Within VASP (PBEsol), ZnSe, doped with 10^15.5 cm⁻³ Li, grown at 800 °C with anion share 0.55 and 10^0 bar of hydrogen, annealed at 450 °C is found to have a log₁₀(p/cm⁻³) of 15.95, a base-10 logarithm of the compensating charge per cubic centimeter of 13.14, a log10 of the solid solubility limit in atoms/cm³ of 20.36 and a chemical potential excess over saturation of -1.15 eV.
RaEuO₂ in #166 was studied in DFT (r2SCAN) (remark: the magnetic order is undecided), where its maximum local moment m_max equals 6.58 μB, its net magnetization equals 1.04 T, its modulus of the electron spin polarization P(EF) equals 84 % and its energetic preference for ferromagnetism over the lowest-lying alternative ordering equals 0.0 meV per magnetic atom.
Within VASP (PBEsol with hybrid band edges), GaAs doped to 10^18.8 cm⁻³ with beryllium and grown at 800 °C with the anion chemical potential a fraction 0.6 of the way from the anion-poor to the anion-rich limit is found to have a log₁₀(p/cm⁻³) of 18.80 and a chemical potential excess over saturation of -0.580 eV.
Within DFT (r2SCAN), ErNi₂Ge₂ in #139 (remark: 4f levels left out) is found to have a theoretical band gap Eg of 0.0 eV.
In experiments on GaP (wurtzite, P63mc), the band gap is 2.13 eV (nanostructure, 4 K). wurtzite gallium(III) phosphide in #186 was studied in hybrid DFT (HSE06), where its theoretical band gap Eg equals 2.2 eV.
Cs₇BiTe in #38 was studied in r²SCAN+rVV10, where its exfoliation energy without dispersion correction equals 10.6 meV/Å^2.
GaAs doped to 10^19.25 cm⁻³ with zinc and grown at 1000 °C with the anion chemical potential a fraction 0.65 of the way from the anion-poor to the anion-rich limit was studied in VASP (PBEsol with hybrid band edges), where its log₁₀(p/cm⁻³) equals 19.25, its acceptor energy level equals 0.0223 eV, its log10 of the solid solubility limit in atoms/cm³ equals 20.52 and its chemical potential excess over saturation equals -0.601 eV.
Br–Si–O–Si(O)–F dimers was studied in DFT (PBE), where its sum of the strain and steric energies equals 0.65 eV per dimer.
Within r²SCAN+U, the neutral v_O defect in Ba₂MnTeO₆ in #225 (oxygen-rich environment) is found to have a formation energy of 3.6 eV.
CsRhPtPb2 in Cccm was studied in DFT (PBE), where its crystallographic density Dx equals 9.15 g cm⁻³, its atomization energy per atom equals 3.73 eV/atom and its density of states at the Fermi level equals 0.27 per eV per atom.
Within a fit to the RPA's screening (on r²SCAN's bands), Ba₁₁Te₃Se₆F₄ in #166 is found to have a range-separation parameter μ of 1.18 Å⁻¹.
Within DFT (r2SCAN), Au in P63/mmc is found to have an E_f of 0.0 eV/atom.
Within DFT (r2SCAN), Ti₂Ir₃Au in #129 is found to have a magnetic moment of 0.0 μB per atom.
LaZrSi in P4/nmm was studied in DFT (r2SCAN), where its maximum local moment m_max equals 0.20 μB, its net magnetization equals 0.05 T and its modulus of the electron spin polarization P(EF) equals 10 %.
The (001) facet of NaOH (caustic soda) in #4 was studied in r²SCAN+rVV10, where its valence band maximum below the vacuum level equals 4.2 eV.
DyPaO₄ in #123 was studied in DFT (r2SCAN), where its crystallographic density Dx equals 9.86 g cm⁻³.
Y₂PI₂ in #164 was studied in vdW-DF3-opt2, where its cell volume per atom equals 30 Å^3/atom.
In experiments on Li2SO4 (monoclinic, P21/c), the density is 2221 kg/m³ (298 K). Li2SO4 in Fddd was studied in DFT (r2SCAN), where its crystallographic density Dx equals 2.60 g cm⁻³ and its atomization energy per atom equals 4.50 eV/atom.
Within DFT (r2SCAN), LiLa₂Rh₃ in #166 is found to have a magnetic moment of 0.0 μB per atom.
HfO2: the (−111) surface of monoclinic HfO2 with 4 H added and 1 O removed, structure a0c8d3 was studied in our DFT code (PBEsol), where its energy relative to the starting structure equals -0.53 eV.
Within DFT (r2SCAN), Sc₂Ni₂Cl in #166 is found to have a cell volume per atom of 18 Å^3/atom.
Within RPBE with the computational hydrogen electrode, Rh₃Pt on Rh(111) is found to have an oxygen reduction overvoltage of 1.10 V.
In the lab, TlScS2 (P63/mmc) shows a band gap of 1.51 eV (optical). TlScS2 in R-3m was studied in hybrid DFT (HSE06), where its theoretical band gap Eg equals 1.3 eV.
GaTeCl in Pnnm was studied in hybrid DFT (HSE06), where its theoretical band gap Eg equals 3.1 eV.